Computed values

| Crystal | Space group | System | observed | Theory | Remark | Result |
|---|---|---|---|---|---|---|
| indium gallium aluminum selenide (InGaAl2Se6) | No. 8 | +2.4% biaxial strain in the (001) plane, other dimensions held | - | PET-MAD-S 1.6+D3(BJ) (machine-learned potential) | - | energy relative to the unstrained cell 8.932 meV/atom; mean in-plane stress, positive in tension 2.100 GPa |
| barium calcium iridium oxide (BaCaIr2O6) | No. 123 | at 3 GPa | - | GGA-PBE | - | volume 13 Å³ per atom |
| GeBiGaSe4 | I-4m2 | on the lattice of GeBiSbSe4 | - | optB88-vdW | - | density of states within about 0.2 eV of the Fermi level 0.312 states/eV per atom |
| BaAl2HfO6 | R32 | - | - | GGA-PBE | - | calculated smallest direct gap 3.352 eV |
| ordered Mg0.5Zn0.5Au3 | No. 123 | - | - | DFT-LDA | - | density of states within about 0.2 eV of the Fermi level 0.324 states/eV per atom |
| CdZnSe2 | P3m1 | - | - | GGA-PBEsol | - | lattice constant a 4.124 Å; lattice constant c 6.831 Å; density 5.542 g/cm³; mean distance to the nearest neighbour 2.491 Å; shortest distance from Se to its first shell of neighbours 2.438 Å; longest distance from Se to its first shell of neighbours 2.623 Å |
| Eu2STe | P4/mmm | - | - | GGA-PBE | doubtful | volume 30 Å³ per atom |
| SrTiO3 | Amm2 | - | SrTiO3 (Pm-3m): volume 11.91 Å³/atom (diffraction) | GGA-PBE | - | volume 12 Å³ per atom |
| HfWSiPd | No. 47 | at 10 GPa | - | GGA-PBE | - | volume 15 Å³ per atom |
| SiNb2N3 | No. 164 | -3.6% biaxial strain in the (0001) plane, other dimensions held | - | SevenNet-l3i5 (machine-learned potential) | - | energy relative to the unstrained cell 57.18 meV/atom; mean in-plane stress, positive in tension -27.86 GPa |
| vacancy-ordered double perovskite K2PtBr6 | - | - | - | GGA-PBE | - | electron effective mass 0.51 electron masses |
| CdHg3S2Se2 | No. 156 | - | - | PET-OMAD-S (machine-learned potential) | - | formation energy -0.3 eV per atom |
| ordered Al0.375Ga0.625N | No. 25 | - | - | rev-vdW-DF2 | - | calculated smallest direct gap 1.578 eV |
| tetragonal rutile SnO2 | - | at 6 GPa | - | PBE+D3(BJ) | doubtful: it includes the strain energy of another functional's geometry | enthalpy relative to the P6222 structure -817.3 meV/atom |
| MoAsBr | P-6m2 | - | - | revPBE | - | density of states within about 0.2 eV of the Fermi level 0.899 states/eV per atom |
| Li6MnCl8 | Fm-3m | - | - | DFT-LDA | - | formation energy -1.8 eV per atom |
| silver lithium tantalum oxide (AgLiTa2O6) | No. 146 | - | - | GGA-PBEsol | doubtful | hole mass (harmonic mean over directions) 1.843 m_e |
| zincblende Si0.5Ge0.5 | - | +2% uniaxial strain along [111] | - | GFN1-xTB (tight binding) | - | hole mass (harmonic mean over directions) 0.212 m_e; energy relative to the unstrained cell 3.292 meV/atom; uniaxial stress, positive in tension 2.318 GPa |
| molybdenum rhenium sulfide (MoReS4) | - | free-standing 2D crystal | - | PW91 | - | work function 4.5 eV |
| yttrium lutetium oxide (YLuO3) | No. 156 | +1.5% biaxial strain in the (0001) plane | - | GGA-PBE | - | strain normal to the (0001) plane -1.601 % |
| trigonal Te | No. 152 | - | bulk modulus 23.3 GPa (298 K) | GGA-PBE | - | bulk modulus 21 GPa |
| magnesium zinc selenide (MgZn5Se6) | No. 156 | - | - | HSE06@PBE | - | calculated band gap 2.6 eV |
| zirconium platinum nickel silicide (Zr2PtNiSi4) | No. 6 | - | - | GGA-PBE | - | volume 15 Å³ per atom |
| ordered Mg0.5Zn0.5O | No. 123 | +1% uniaxial strain along [100] | - | LDA (VWN) | doubtful | hole mass (harmonic mean over directions) 0.732 m_e |